DFT (LDA) run on wurtzite cadmium sulfide finished: NAC-corrected ω_max at Γ = 307 1/cm [observed: zone-centre LO phonon 305 cm⁻¹ (wurtzite, A1, approximate)]
DD-RSH-CAM with spin-orbit coupling run on arsenic triiodide [R-3, no. 148], on the r2SCAN+rVV10 structure finished: calculated VBM–CBM gap = 2.80 eV [observed: band gap 2.08 eV (293 K, indirect, optical absorption)]
revTPSS run on strontium zirconate [Pnma, no. 62] finished: formation enthalpy = -3.34 eV per atom [observed: formation enthalpy -422.6 kcal/mol, or -3.665 eV/atom (298 K)]
DFT-HSE06 run on spinel CdCr2Se4 [Fd-3m], on the r2SCAN+D3 structure (remark: on the structure from r²SCAN+D3, of the electrons alone, at long wavelengths) finished: refraction index = 2.96, birefringence Δn = 0.000 [observed: refractive index 3.02 (spinel, 298 K)]
r2SCANh run on trirutile zinc tantalate finished: static relative permittivity = 37.8 [observed: ZnTa2O6 (Pbcn): static permittivity 38 (ceramic, 298 K)]
PET-MAD, harmonic, on a structure that the potential relaxed and DFT didn't run on wurtzite BeO [P63mc] (remark: without LO-TO splitting) finished: highest phonon wavenumber at q = 0 (without LO–TO splitting) = 892 1/cm [observed: highest zone-centre phonon 1097 cm⁻¹ (bromellite, Raman)]
r2SCAN+rVV10 run on CeRhAs [Pnma, no. 62] finished: G_iso = 34.6 GPa, Young's modulus of a randomly oriented polycrystal = 93.8 GPa, Poisson's ratio of a randomly oriented polycrystal = 0.355, stiffness matrix element C11 = 110 GPa, stiffness matrix element C12 = 57.0 GPa, stiffness matrix element C13 = 80.5 GPa
OFR2 run on ζ-Fe2N-type divanadium carbide finished: formation enthalpy = -0.57 eV per atom [observed: V2C (phase not stated): formation enthalpy -35.4 kcal/mol, or -0.512 eV/atom (298 K)]
mBJ run on BaCuSeF [P4/nmm, no. 129], on the r2SCAN structure finished: calculated VBM–CBM gap = 2.11 eV [observed: band gap 3.0 eV (P4/nmm, 298 K, bulk, undoped)]
DFT-PBE run on potassium metaborate [R-3c, no. 167] finished: unit-cell edge length a = 12.868 Å, c = 7.555 Å [observed: a = 12.76, c = 7.34 Å (diffraction)]
DFT (LDA) run on EuPd2Si2 [I4/mmm, no. 139] finished: Eu spin moment = 6.58 μ_B
RPBE run on thorium dioxide [Fm-3m, no. 225] finished: unit-cell edge length a = 5.650 Å [observed: a = 5.59 Å (cubic)]